First-principles data

compound & symmetry & case & functional & remark & result & measured \\
\hline
BaMgAuSiGe & C222₁ & - & DFT (LDA) & doubtful: it includes the strain energy of another functional's geometry & enthalpy of formation -0.6 eV atom⁻¹ & - \\
Au3In3BiSb2 & P3m1 & (11-20) surface, 6.9 Å film & DFT-PBEsol & - & electron work function 4.3 eV & - \\
Li₄UO₅ & I4/m & (110) slab, 14.2 Å thick & DFT-r2SCAN & - & E_vac − E_CBM 3.4 eV & - \\
ZnTiNb₂O₈ & P2 & neutral titanium-on-niobium antisite (TiNb) (6-fold site), 24 atoms/cell & DFT-HSE06 & - & calculated maximum gap around the Fermi energy 2.045 eV; calculated ε(lowest unoccupied) − ε(highest occupied) 2.004 eV; net spin magnetisation per cell 1 μB; maximum atom-resolved spin moment 0.425 μB & - \\
MgZn₂O₃ & Pm & - & DFT-r2SCAN & - & cell length a 5.558 Å; length of lattice vector b 3.232 Å; c 7.883 Å & - \\
Föppl-structure LiO & - & rhenium-on-lithium substitution (ReLi) (site 1 of 2), substitution level 1/16 & DFT-HSE06 & - & calculated maximum gap around the Fermi energy 2.525 eV; calculated ε(lowest unoccupied) − ε(highest occupied) 2.276 eV & undoped LiO (P63/mmc): optical gap = 3.0 eV (powder, 295 K, UV/Vis diffuse reflectance) \\
Mg₆ZrS₈ & I4/mmm & antimony-on-sulfur substitution (SbS) (6-fold site), substitution level 1/16 & DFT-HSE06 & - & calculated maximum gap around the Fermi energy 1.322 eV; calculated ε(lowest unoccupied) − ε(highest occupied) 0.000 eV; maximum atom-resolved spin moment 0.456 μB & - \\
IrPtPd₂Ge₄ & Pm & - & LAK & - & near-Fermi-level density of states (DOS, window half-width ≈ 0.4 eV) 0.265 states/eV per atom & - \\